Within PET-OMat-S (machine-learned potential), a (1 0 0)-oriented surface of CoCu4 intermetallic in C2/m (7.3 Å film) is found to have a surface formation energy of 1.79 J/m2.

Within PBE+D3(BJ), skippenite (Bi2Se2Te) in R-3m is found to have an atomic volume of 29.9 Å³/atom. When it is measured, the volume is 29.43 Å³/atom (diffraction).